* BiFeO3 (space group P4mm): HSE06 computed E_gap 2.74 eV
* ordered Sr0.5Ca0.5Se (space group R-3m, no. 166): r2SCAN+rVV10 Ca–Se nearest-neighbor distance 2.99 angstrom, Sr–Se nearest-neighbor distance 3.09 angstrom
* Sc6AsSe2S3 (space group C2/m, no. 12): r2SCAN (remark: metallic, and in good metals electrons carry most of the heat) bulk modulus divided by modulus of rigidity 1.71, compressional wave velocity 6.26 km s⁻¹, transverse speed of sound 3.59 km s⁻¹, average elastic wave velocity v_m 3.98 km s⁻¹, characteristic Debye temperature Θ 444 K, κ_L,min 1.0 W/(m K)
* VNaRb2I6 (space group C2/m, no. 12): r2SCAN+U+rVV10 hull distance 21 meV atom⁻¹, ρ_calc 4.23 g/cc, formation energy per atom including spin-orbit coupling -1.185 eV atom⁻¹
* Ga2CuPd4Mn (space group P4/mmm, no. 123): r2SCAN Pd–Cu nearest-neighbor distance 2.64 angstrom, Pd–Ga nearest-neighbor distance 2.64 angstrom, Mn–Pd nearest-neighbor distance 2.65 angstrom
* V4GaLiO8 (space group I-4, no. 82): r2SCAN+U electron mass m* in the basal (ab) plane 14 m0, m_e* along c 12 m0
* MnHg2CsBr8 (space group P-1, no. 2): r2SCAN+U+rVV10 CBM effective mass 2.20 m0
* InPt2Ca (space group P6_3/mmc, no. 194): r2SCAN number of 5d electrons per platinum atom in filled states 9.3, occupied Pt 5d band center relative to the Fermi level -2.83 eV, number of 5s electrons per indium atom in filled states 1.4, occupied In 5s band center relative to the Fermi level -5.89 eV, number of 5p electrons per indium atom in filled states 2.1, occupied In 5p band center relative to the Fermi level -3.45 eV
* C6H5BF2O2 (space group P21/c): r2SCAN+rVV10 average volume per atom 9.6 Å³/atom; vs experiment: volume = 10.56 Å³/atom (293 K, diffraction)
* U3NiCs2O12 (space group R-3m, no. 166): r2SCAN+U ΔE_f -2.62 eV atom⁻¹
* WScSi (space group Pnma, no. 62): r2SCAN computed band gap including spin-orbit coupling 0.00 eV
* PuRb12O7 (space group R-3, no. 148): r2SCAN+rVV10 magnetization M 0.05 μ_B/atom
* IrBaO4 (space group P-1, no. 2): r2SCAN elastic constant C24 11.0 GPa, elastic constant C25 -3.0 GPa, elastic constant C26 -12.5 GPa, elastic constant C34 17.3 GPa, elastic constant C35 -7.0 GPa, elastic constant C36 6.5 GPa
* ordered Ba0.25Sr0.25Ca0.5Cl2 (space group P2/m, no. 10): r2SCAN+rVV10 ΔE_f -2.82 eV atom⁻¹
* Fe3Mn2 (space group C2/c, no. 15): r2SCAN Mn atomic magnetic moment μ(Mn) 3.61 Bohr magnetons
* Y3N2S (space group P-3m1, no. 164): r2SCAN bulk modulus 137 GPa
* C12H16Cl2O3S (space group P-1, no. 2): r2SCAN+rVV10 average volume per atom 9.9 Å³/atom
* La6Sb2Te3Se (space group C2/m): r2SCAN+rVV10 average volume per atom 33.2 Å³/atom
* chalcopyrite CdSiAs2: r2SCAN elastic constant C11 105 GPa, elastic constant C12 49.5 GPa, elastic constant C13 54.9 GPa, elastic constant C33 88.6 GPa, elastic constant C44 47.6 GPa, elastic constant C66 43.5 GPa
* FeMgCuLaO6 (space group Pc, no. 7): r2SCAN+U bulk modulus divided by modulus of rigidity 2.31, compressional wave velocity 5.94 km s⁻¹, transverse speed of sound 3.11 km s⁻¹, average elastic wave velocity v_m 3.48 km s⁻¹, characteristic Debye temperature Θ 465 K, κ_L,min 1.4 W/(m K)
* Li4PdSbO6 (space group C2): r2SCAN average volume per atom 9.6 Å³/atom
* Ga4Ni4Y3 (space group I-43m, no. 217): r2SCAN Ni–Ga nearest-neighbor distance 2.27 angstrom, Y–Ga nearest-neighbor distance 2.99 angstrom
* K2Ce2S5 (space group Cmce): r2SCAN+rVV10 m_e* along c 13 m0, electron effective mass along b 13 m0
* BaIr2PdGa4 (space group R-3m): r2SCAN barium electric field gradient (V_zz) -5.37 ×10²¹ V/m², asymmetry parameter of the electric field gradient at Ba 0.00, Ba quadrupolar coupling constant C_Q (absolute value) 30.6 MHz, maximum barium nuclear quadrupole resonance (NQR) frequency 15.3 MHz, palladium electric field gradient (V_zz) 0.78 ×10²¹ V/m², asymmetry parameter of the electric field gradient at Pd 0.00